PBEsol predicts that Ni2Rh4WTa (Amm2, No. 38) (superlattice period 3 + 3) has a density of states within about 0.4 eV of the Fermi level of 0.643 states/eV per atom. TASK predicts that Pt4Co3Mo (I4/mmm, No. 139) (remark: doubtful) has a magnetic moment of 0.78 μB per atom. Stillinger-Weber (force field) predicts that Zn4S2SeTe (I-4) has an elastic constant C44 of 41.88 GPa, a Poisson's ratio (Hill average) of 0.313, a longitudinal speed of sound in a polycrystal of 5.149 km/s, a transverse speed of sound in a polycrystal of 2.687 km/s and an elastic Debye temperature of 315.6 K. r²SCAN+SOC gives VSe2 (vanadium diselenide) (P-3m1, No. 164) a calculated band gap of 0.00 eV. BEEF-vdW gives La2ZrTiSi2 (P-4m2) (remark: doubtful: it includes the strain energy of another functional's geometry) a formation energy of -0.57 eV per atom. BEEF-vdW gives NbIrCo2 (Ama2) a density of states within about 0.4 eV of the Fermi level of 0.968 states/eV per atom, a spin polarisation near the Fermi level of -7.51 % and a largest spin moment on one atom of 0.632 μB. WC predicts that Co2Ir2Rh (P4/m) (1 + 1 superlattice) has a magnetic moment of 0.58 μB per atom. HSE06 gives Ir2FeMo (P4/mmm, No. 123) a density of states within about 0.4 eV of the Fermi level of 0.451 states/eV per atom. BEEF-vdW gives Sn2Ta2La (I4/mmm, No. 139) a density of states within about 0.4 eV of the Fermi level of 0.455 states/eV per atom. PBEsol gives RuFeSr2O6 (Fm-3m, No. 225) a magnetic moment of 0.60 μB per atom. r²SCAN0 predicts that InCuSeS (P-4, No. 81) (superlattice period 2 + 2) has a calculated band gap of 1.77 eV. Experimentally, InCuSeS (I-42d) has a band gap of 1.25 eV (powder, diffuse reflectance). r²SCAN gives Ga2Zr6CN (Amm2, No. 38) (superlattice period 2 + 2) a formation energy of -1.01 eV per atom. PBEsol+D3 predicts that Na2K2PoTe (P4mm, No. 99) (superlattice period 1 + 1) has a formation energy of -0.99 eV per atom. HSE06+D3 predicts that SnSeS (P3m1) (2 + 2 superlattice) has a calculated band gap of 1.56 eV. In the lab, SnSeS (alloy, P-3m1) shows a band gap of 1.59 eV (nanostructure, diffuse reflectance). r²SCAN gives TaCo2Al (Fm-3m) a magnetic moment of 0.50 μB per atom. In experiments on TaCo2Al (Fm-3m), the saturation moment per atom is 0.375 μB (L2_1). PBEsol predicts that Co2TiTa (Pmmm, No. 47) (superlattice period 3 + 3) (remark: doubtful) has a volume of 13.3 Å³ per atom. HLE16 predicts that Sr2CaMgCd2Sb2As2 (Cm) has a hole mass (harmonic mean over directions) of 0.260 m_e. PBEsol predicts that K6OSeS (P3m1, No. 156) (superlattice period 1 + 1) has a formation energy of -1.05 eV per atom. PET-OMAD-S (machine-learned potential) predicts that Ca2CuZn4Ge3 (P-4m2) has an elastic constant C44 of 11.12 GPa, a Poisson's ratio (Hill average) of 0.354, a longitudinal speed of sound in a polycrystal of 4.139 km/s, a transverse speed of sound in a polycrystal of 1.965 km/s and an elastic Debye temperature of 251.9 K. TPSS predicts that LaGaTe2 (Pmn21) has a median energy of the optical transitions of 3.043 eV. r²SCAN predicts that IrNiTa2P2 (P2_1/m, No. 11) (superlattice period 4 + 4) has a formation energy of -0.72 eV per atom. DD-r²SCANH predicts that AlGaN2 (R3m) (1 + 1 superlattice) has a calculated band gap of 4.62 eV. RPA@r²SCAN predicts that HgBiAs (R3m) (remark: doubtful: it includes the strain energy of another functional's geometry) has a formation energy of 0.11 eV per atom. r²SCAN gives Ti4ZnGaN2 (P-6m2) (1 + 1 superlattice) a formation energy of -1.25 eV per atom. PBEsol gives HfZrCu2Sn4 (P4mm) a calculated band gap of 0.00 eV. PBEsol gives BiAuCa (P6_3mc, No. 186) a calculated band gap of 0.00 eV. HSE06+D3 predicts that a free-standing 2D crystal of VSe2H (2L, θ = 180°, Se atop H) has an ionization energy of 5.99 eV. LDA predicts that Zr2Cu2AgNaS6 (C2/m, No. 12) (superlattice period 2 + 2) (remark: doubtful: it includes the strain energy of another functional's geometry) has a formation energy of -1.17 eV per atom. PBEsol gives a free-standing 2D crystal of ZnSnS2 (remark: doubtful) an electron affinity of 3.35 eV. HSE12 gives zeta-Nb4C3 a calculated band gap of 0.00 eV. r²SCAN gives Al3RhCoMo (Pmma, No. 51) (superlattice period 2 + 2) a volume of 13.2 Å³ per atom. r²SCAN gives ordered KZr0.5Ti0.5O3 (P2/m, No. 10) (superlattice period 2 + 2) an electron effective mass of 1.69 electron masses.